KZr$_2$O$_2$N [R$\bar{3}$m]; r2SCAN; maximum local moment m$_{max}$: 0.11 μ_B; spontaneous magnetization: 0.04 T; spin polarization ratio at the Fermi energy (absolute value): 48 %; lowest energy among non-FM spin configurations, referenced to FM: 5 meV per magnetic atom
AlV$_2$O$_4$ [P2/m]; r2SCAN (remark: the magnetic order is undecided); maximum local moment m$_{max}$: 1.94 μ_B; spontaneous magnetization: 0.00 T; spin polarization ratio at the Fermi energy (absolute value): 0.00 %; lowest energy among non-FM spin configurations, referenced to FM: -268 meV per magnetic atom
MnIr$_2$Cu [P4/nmm]; r2SCAN; maximum local moment m$_{max}$: 3.25 μ_B; spontaneous magnetization: 0.00 T; spin polarization ratio at the Fermi energy (absolute value): 0.00 %; lowest energy among non-FM spin configurations, referenced to FM: -266 meV per magnetic atom
vanadium monoxide [C2/m]; r2SCAN+U; maximum local moment m$_{max}$: 1.82 μ_B; spontaneous magnetization: 0.00 T; spin polarization ratio at the Fermi energy (absolute value): 0.00 %; lowest energy among non-FM spin configurations, referenced to FM: -287 meV per magnetic atom
Mg$_5$FeO$_6$ [C2/m]; r2SCAN+U; maximum local moment m$_{max}$: 3.46 μ_B; spontaneous magnetization: 0.00 T; lowest energy among non-FM spin configurations, referenced to FM: -1 meV per magnetic atom
Ti$_3$Os$_2$Cd$_2$ [I4/mmm]; r2SCAN (remark: the magnetic order is undecided); maximum local moment m$_{max}$: 0.32 μ_B; spontaneous magnetization: 0.00 T; spin polarization ratio at the Fermi energy (absolute value): 0.00 %; lowest energy among non-FM spin configurations, referenced to FM: -1 meV per magnetic atom
Ta$_2$MoO$_6$ [P$\bar{3}$1m]; r2SCAN+U+rVV10; maximum local moment m$_{max}$: 1.83 μ_B; spontaneous magnetization: 0.00 T; lowest energy among non-FM spin configurations, referenced to FM: -36 meV per magnetic atom
Co$_{24}$OsPt$_{23}$ [Cmmm]; r2SCAN; maximum local moment m$_{max}$: 2.21 μ_B; spontaneous magnetization: 1.08 T; spin polarization ratio at the Fermi energy (absolute value): 51 %; lowest energy among non-FM spin configurations, referenced to FM: 15 meV per magnetic atom
CdCoS2 [R-3m]; r2SCAN+rVV10 (remark: the magnetic order is undecided); maximum local moment m$_{max}$: 2.44 μ_B; spontaneous magnetization: 0.00 T
Ba$_3$FeMo$_2$O$_{12}$ [C2/c]; r2SCAN+U; maximum local moment m$_{max}$: 1.43 μ_B; spontaneous magnetization: 0.00 T; lowest energy among non-FM spin configurations, referenced to FM: -1 meV per magnetic atom
CuAl$_3$Si$_2$O$_{10}$ [Pca2$_1$]; r2SCAN; maximum local moment m$_{max}$: 1.08 μ_B; spontaneous magnetization: 0.00 T; lowest energy among non-FM spin configurations, referenced to FM: -25 meV per magnetic atom
Eu$_2$Pd$_6$Si [R$\bar{3}$m]; r2SCAN (remark: the magnetic order is undecided); maximum local moment m$_{max}$: 6.66 μ_B; spontaneous magnetization: 0.97 T; spin polarization ratio at the Fermi energy (absolute value): 79 %; lowest energy among non-FM spin configurations, referenced to FM: 0.0 meV per magnetic atom
Co$_2$CuTe [P$\bar{3}$m1]; r2SCAN (remark: the magnetic order is undecided); maximum local moment m$_{max}$: 2.08 μ_B; spontaneous magnetization: 0.67 T; spin polarization ratio at the Fermi energy (absolute value): 50 %; lowest energy among non-FM spin configurations, referenced to FM: 0.0 meV per magnetic atom
Ni$_5$MnO$_6$ [P$\bar{3}$m1]; r2SCAN+U; maximum local moment m$_{max}$: 4.18 μ_B; spontaneous magnetization: 0.00 T; lowest energy among non-FM spin configurations, referenced to FM: -106 meV per magnetic atom
BaLa3Al4O12 [Im-3m]; r2SCAN (remark: the magnetic order is undecided); maximum local moment m$_{max}$: 0.08 μ_B; spontaneous magnetization: 0.05 T; spin polarization ratio at the Fermi energy (absolute value): 75 %; lowest energy among non-FM spin configurations, referenced to FM: 1 meV per magnetic atom
Ti$_6$TaPd$_9$ [Pmma]; r2SCAN (remark: the magnetic order is undecided); maximum local moment m$_{max}$: 0.76 μ_B; spontaneous magnetization: 0.19 T; spin polarization ratio at the Fermi energy (absolute value): 17 %; lowest energy among non-FM spin configurations, referenced to FM: 0.0 meV per magnetic atom
Ti$_2$ZnBi [I4/mmm]; r2SCAN; maximum local moment m$_{max}$: 0.97 μ_B; spontaneous magnetization: 0.00 T; spin polarization ratio at the Fermi energy (absolute value): 0.00 %; lowest energy among non-FM spin configurations, referenced to FM: -14 meV per magnetic atom
Ba$_3$IrO$_6$ [P2$_1$/c]; r2SCAN; maximum local moment m$_{max}$: 1.21 μ_B; spontaneous magnetization: 0.00 T; lowest energy among non-FM spin configurations, referenced to FM: -16 meV per magnetic atom
CaMg$_7$Ni$_2$O$_{10}$ [C2/m]; r2SCAN; maximum local moment m$_{max}$: 1.57 μ_B; spontaneous magnetization: 0.00 T; lowest energy among non-FM spin configurations, referenced to FM: -164 meV per magnetic atom
Zr2TlB3 [P-3m1]; r2SCAN; maximum local moment m$_{max}$: 0.11 μ_B; spontaneous magnetization: 0.05 T; spin polarization ratio at the Fermi energy (absolute value): 24 %; lowest energy among non-FM spin configurations, referenced to FM: 7 meV per magnetic atom
Fe$_2$SbAs$_3$ [P2$_1$]; r2SCAN+rVV10; maximum local moment m$_{max}$: 1.94 μ_B; spontaneous magnetization: 0.00 T; spin polarization ratio at the Fermi energy (absolute value): 0.00 %; lowest energy among non-FM spin configurations, referenced to FM: -43 meV per magnetic atom
FeRhAl$_2$ [I4/mmm]; r2SCAN; maximum local moment m$_{max}$: 2.16 μ_B; spontaneous magnetization: 0.00 T; spin polarization ratio at the Fermi energy (absolute value): 0.00 %
OsNb$_8$Mo$_3$O$_{32}$ [P1]; HSE06 (remark: the magnetic order is undecided); maximum local moment m$_{max}$: 0.64 μ_B; spontaneous magnetization: 0.04 T
GdCd$_{11}$AsO$_8$S$_3$ [P1]; r2SCAN (remark: the magnetic order is undecided); maximum local moment m$_{max}$: 6.82 μ_B; spontaneous magnetization: 0.18 T; lowest energy among non-FM spin configurations, referenced to FM: 0.0 meV per magnetic atom
barium manganese fluoride [Cmc2$_1$]; r2SCAN+U; maximum local moment m$_{max}$: 4.20 μ_B; spontaneous magnetization: 0.00 T; lowest energy among non-FM spin configurations, referenced to FM: -15 meV per magnetic atom [experimental value: ordered moment 4.8 μB (for Mn, neutron diffraction)]
Nb2Mo2MnBeAlSi [Fmmm]; r2SCAN; maximum local moment m$_{max}$: 2.84 μ_B; spontaneous magnetization: 0.00 T; spin polarization ratio at the Fermi energy (absolute value): 0.00 %; lowest energy among non-FM spin configurations, referenced to FM: -83 meV per magnetic atom
Sr$_3$Y$_8$CrF$_{32}$ [P1]; r2SCAN0 (remark: the magnetic order is undecided); maximum local moment m$_{max}$: 3.09 μ_B; spontaneous magnetization: 0.08 T
MnV$_2$Se$_3$ [P6$_3$/mcm]; r2SCAN; maximum local moment m$_{max}$: 4.33 μ_B; spontaneous magnetization: 0.00 T; lowest energy among non-FM spin configurations, referenced to FM: -186 meV per magnetic atom
Co3Ga2B3 [Cmcm]; r2SCAN (remark: the magnetic order is undecided); maximum local moment m$_{max}$: 0.45 μ_B; spontaneous magnetization: 0.00 T; spin polarization ratio at the Fermi energy (absolute value): 0.00 %; lowest energy among non-FM spin configurations, referenced to FM: -3 meV per magnetic atom
Ti₁₄V₈SiCH₃Se₄₂ [P3]; r2SCAN+rVV10 (remark: the magnetic order is undecided); maximum local moment m$_{max}$: 1.95 μ_B; spontaneous magnetization: 0.10 T; spin polarization ratio at the Fermi energy (absolute value): 24 %; lowest energy among non-FM spin configurations, referenced to FM: 0.0 meV per magnetic atom
Ag7ZnGa7MoTe4S12 [P1]; r2SCAN; maximum local moment m$_{max}$: 2.48 μ_B; spontaneous magnetization: 0.00 T; lowest energy among non-FM spin configurations, referenced to FM: -5 meV per magnetic atom
Fe$_6$Si$_2$P [P$\bar{6}$2m]; r2SCAN; maximum local moment m$_{max}$: 2.46 μ_B; spontaneous magnetization: 1.38 T; spin polarization ratio at the Fermi energy (absolute value): 63 %; lowest energy among non-FM spin configurations, referenced to FM: 63 meV per magnetic atom